{"compound": "PdSe", "space_group": "No. 84", "expt.": "PdSe (P42/mbc): volume = 19.50 Å³/atom (153 K, diffraction)", "method": "r2SCAN+rVV10", "atomic volume [Å³ per atom]": 19.8}
{"compound": "Ti2MoTl", "space_group": "No. 123", "method": "LDA", "atomic volume [Å³ per atom]": 16.7}
{"compound": "Y2SiTe", "space_group": "R-3m", "method": "r2SCAN+rVV10", "atomic volume [Å³ per atom]": 27.3}
{"compound": "chalcopyrite ZnGeP2", "space_group": "No. 122", "expt.": "volume = 20.05 Å³/atom (diffraction)", "method": "r2SCAN", "atomic volume [Å³ per atom]": 19.9}
{"compound": "CaIn2P2", "space_group": "P63/mmc", "expt.": "volume = 24.39 Å³/atom (90 K, diffraction)", "method": "r2SCAN+rVV10", "atomic volume [Å³ per atom]": 24.5}
{"compound": "Cu2CdSiTe2Se2", "space_group": "Fmm2", "method": "r2SCAN", "atomic volume [Å³ per atom]": 25.1}
{"compound": "AgIn3P2Se2", "space_group": "No. 115", "method": "r2SCAN+rVV10", "atomic volume [Å³ per atom]": 26.5}
{"compound": "strontianite (SrCO3)", "space_group": "Pnma", "expt.": "volume = 12.76 Å³/atom (diffraction)", "method": "r2SCAN", "atomic volume [Å³ per atom]": 12.9}